First-principles data

Cs3AuO [P63/mmc], neutral O interstitial, 30-atom cell / DFT (PBEsol) / calculated maximum gap around the Fermi energy 1.298 eV / calculated gap between the highest occupied and lowest unoccupied levels 1.298 eV
ordered CdSe0.75Te0.25 [Amm2, #38], V_Cd× center (next to 4 Se), supercell size: 32 atoms / HSE06 hybrid DFT / calculated maximum gap around the Fermi energy 1.280 eV / calculated gap between the highest occupied and lowest unoccupied levels 0.000 eV
InGaZnO4 [R3m, #160] / HSE06 hybrid DFT / calculated maximum gap around the Fermi energy 2.998 eV / calculated gap between the highest occupied and lowest unoccupied levels 2.998 eV [measured: InGaZnO4 (R-3m): band gap 3.27 eV (powder, optical gap)]
kyanite (Al2SiO5) [P-1, #2] / HSE06 hybrid DFT / calculated maximum gap around the Fermi energy 7.726 eV / calculated gap between the highest occupied and lowest unoccupied levels 7.726 eV [measured: band gap 9.4 eV (kyanite, 300 K, normal-incidence specular reflectance)]
Mg3Sn5O8 [P4mm, #99], Tl_Sn center (site 1 of 4), 1-in-10 replacement / DFT-LDA / calculated maximum gap around the Fermi energy 1.125 eV / calculated gap between the highest occupied and lowest unoccupied levels 0.000 eV
Mg4Sc4Sn4PN11 [P1, #1], middle pair / HSE06 hybrid DFT (remark: doubtful: the cells may differ in a second way, such as a distortion that only some of them made, so their differences needn't come from the stated change) / calculated maximum gap around the Fermi energy 2.867 eV / calculated gap between the highest occupied and lowest unoccupied levels 2.867 eV
Ag2CdSiS4 [Pmn21, #31], Bi_S center (site 1 of 3), 1-in-16 replacement / vdW-DF2 (remark: doubtful: the moment doesn't fit the electron count, so bands are partly filled on this k-mesh) / calculated maximum gap around the Fermi energy 0.434 eV / calculated gap between the highest occupied and lowest unoccupied levels 0.000 eV [measured: undoped Ag2CdSiS4 (Pmn21): band gap 2.56 eV (powder, diffuse reflectance)]
SbSBr [Pnma, #62], S_Sb× center, supercell size: 24 atoms / r²SCANh (remark: doubtful) / calculated maximum gap around the Fermi energy 0.862 eV [measured: undoped SbSBr (Pnma): band gap 2.2 eV (single crystal, photoconductivity spectrum)]
wurtzite InSb / r²SCANh / calculated maximum gap around the Fermi energy 0.457 eV / calculated gap between the highest occupied and lowest unoccupied levels 0.457 eV [measured: InSb (sphalerite, F-43m): band gap 0.17 eV (300 K, direct)]
Ag3Ga2AlSe6 [I-4], Hg substituting for Ga (site 2 of 3), 1 in 4 / HSE12s / calculated maximum gap around the Fermi energy 1.658 eV / calculated gap between the highest occupied and lowest unoccupied levels 0.000 eV
RbKSb2S4 [C2], Ge substituting for Sb (site 2 of 2), 1 in 8 / DD-r²SCANH / calculated maximum gap around the Fermi energy 2.137 eV / calculated gap between the highest occupied and lowest unoccupied levels 2.137 eV / total magnetic moment per cell 1 Bohr magnetons / largest local magnetic moment (spin contribution) 0.241 Bohr magnetons
ZrBr2I2 [C2/c, #15], V_Zr× center, supercell size: 30 atoms / DFT-LDA / calculated maximum gap around the Fermi energy 0.945 eV / calculated gap between the highest occupied and lowest unoccupied levels 0.667 eV
Hf3N2O3 [Cm, #8] / DSH / calculated maximum gap around the Fermi energy 5.029 eV / calculated gap between the highest occupied and lowest unoccupied levels 5.029 eV
ordered InP0.625Sb0.375 [Pm, #6], Sb_In× center (site 6 of 8), supercell size: 32 atoms / revPBE0+SOC / calculated maximum gap around the Fermi energy 0.904 eV / calculated gap between the highest occupied and lowest unoccupied levels 0.904 eV
LiNbO3-type ZnSnO3 [R3c, #161], Mg_Zn center, 1-in-8 replacement / GW (G0W0 from HSE06) / calculated maximum gap around the Fermi energy 3.818 eV / calculated gap between the highest occupied and lowest unoccupied levels 3.818 eV [measured: undoped ZnSnO3 (R3c): band gap 3.4 eV]
enargite-type Cu3PS4, I_S center (site 2 of 3), 1-in-16 replacement / HSE06 hybrid DFT / calculated maximum gap around the Fermi energy 0.795 eV / calculated gap between the highest occupied and lowest unoccupied levels 0.795 eV / total magnetic moment per cell 1 Bohr magnetons / largest local magnetic moment (spin contribution) 0.215 Bohr magnetons